First-principles data

crystal & space group & case & method & remark & result & experiment \\
\hline
famatinite-type Cu3AsSe4 & - & (102) face & r2SCAN meta-GGA & - & surface energy 0.29 J/m2 & - \\
LiCa4B3N6 & Im-3m, cubic & (310) face & r2SCAN meta-GGA & - & surface energy 1.43 J/m2 & - \\
α-GeS & - & - & the study of doping limits (r2SCAN+rVV10, against HSE06's band edges) & - & n-type doping limit below the conduction-band bottom 0.65 eV; p-type doping limit above the valence-band top -0.28 eV & - \\
BiInS3 & Cmc2_1, orthorhombic & - & DD-RSH-CAM with spin-orbit coupling & - & calculated excess of the least direct gap over the band gap by DD-RSH-CAM 0.35 eV & - \\
monoclinic Sr2CaWO6 & - & - & HSE06 hybrid DFT & - & calculated band gap 4.67 eV & band gap = 3.6 eV (powder, diffuse reflectance) \\
TlBSe3 & Cc, monoclinic & - & HSE06 hybrid DFT & - & calculated band gap 1.56 eV & - \\
LaTi7Ta8C16 & P-1, triclinic & - & r2SCAN meta-GGA & - & shear modulus 187 GPa; Young's modulus 456 GPa & - \\
Y15WO18(O2)7 & Cm, monoclinic & - & r2SCAN meta-GGA & - & volume 12.8 Å³/atom & - \\
orthorhombic Ba2SiO4 & Pnma, orthorhombic & - & HSE06 hybrid DFT & - & calculated least direct gap 6.48 eV & - \\
ThZr2Fe9 & R-3m, rhombohedral & - & r2SCAN meta-GGA & - & bulk modulus 137 GPa & - \\
Ag2GeS3 & Cmc2_1, orthorhombic & - & a search for surface states (r2SCAN) & - & calculated reach of empty surface states into the gap 0.00 eV; calculated reach of filled surface states into the gap 0.00 eV; calculated part of the gap that surface states fill 0.00 eV & - \\
Pb7Ni8FeI8O48 & P1, triclinic & - & r2SCAN meta-GGA & - & formation energy -0.78 eV/atom & - \\
HgCd2S3 & Cc & - & DD-r2SCANH with spin-orbit coupling & - & excess of the least direct gap over the band gap by DD-r2SCANH 0.00 eV & - \\
BaCuTe2 & P2_1/c, monoclinic & - & r2SCAN+rVV10 & - & formation energy -1.02 eV/atom & - \\
CsSbSe2 & P21/c & - & r2SCAN+rVV10 & - & volume 35.2 Å³/atom & volume = 35.65 Å³/atom (diffraction) \\
CrHf15O32 & Cm, monoclinic & - & r2SCAN meta-GGA & the magnetic order is undecided & magnetic moment 0.04 μB/atom & - \\
Mg2HfIn3 & P4/mmm & (102) surface & r2SCAN meta-GGA & - & surface energy 0.77 J/m2 & - \\
chalcopyrite BeGeAs2 & - & - & r2SCAN with spin-orbit coupling & - & valley splitting of the valence edge in r2SCAN 0.000 meV & - \\
Mg3MnO4 & C2/m, monoclinic & neutral O vacancy (VO), O-rich conditions & r2SCAN+U & - & formation energy 6.61 eV & - \\
BaPbTi2O6 & I4mm, tetragonal & - & HSE06 hybrid DFT & - & calculated least direct gap 3.64 eV; calculated band gap with spin-orbit coupling 3.22 eV & - \\
Li2C2 & Immm, orthorhombic & - & HSE06 hybrid DFT & - & magnetic moment 0.00 μB/atom & - \\
rock-salt CaSe & - & interstitial He (He_i) & r2SCAN meta-GGA & in a cell of 16 atoms & binding energy of one added He atom -1.15 eV; volume that one added He atom takes up 7.4 Å³ & - \\
CaLaNi2Pb2 & P-3m1, trigonal & - & r2SCAN meta-GGA & - & volume 23.1 Å³/atom & - \\
kyawthuite (BiSbO4) & C2/c & - & r2SCAN for the defects, against the other code's G0W0 band edges & - & p-type doping limit above G0W0's valence-band top 1.53 eV; n-type doping limit below G0W0's conduction-band bottom 0.14 eV & - \\
Sc2ZrN3 & Immm, orthorhombic & - & r2SCAN, quasi-harmonic to first order & - & mean linear thermal expansion at 300 K by r2SCAN 6.9 10⁻⁶/K; mean linear thermal expansion from 300 to 1000 K by r2SCAN 8.2 10⁻⁶/K; mean Grüneisen parameter at 300 K by r2SCAN 1.69; thermal pressure coefficient at 300 K by r2SCAN 4.62 MPa/K & - \\
Hf2AlSi & Amm2 & (110) surface & r2SCAN meta-GGA & - & work function 4.43 eV & - \\
MgIn2Te4 & I-4 & neutral Te vacancy, Te-rich & r2SCAN+rVV10 & - & formation energy 2.15 eV & - \\
TiCu3 & Pmmn & (021) surface & the study of adsorption in BEEF-vdW (on RPBE's structures) & - & spread of the adsorption energy of S over BEEF-vdW's ensemble 0.19 eV & - \\
Hf2Rh5Ga & Pbam, orthorhombic & (031) face & r2SCAN meta-GGA & - & surface energy 2.39 J/m2 & - \\
YHf3 & Pm-3m & - & r2SCAN meta-GGA & the magnetic order is undecided & magnetic moment 0.16 μB/atom & - \\
Sr3Sn4Bi & I4/mcm & - & r2SCAN+rVV10 & - & bulk modulus 36 GPa & - \\
Y8As4S3 & C2/m, monoclinic & - & r2SCAN+rVV10 & - & magnetic moment 0.00 μB/atom & - \\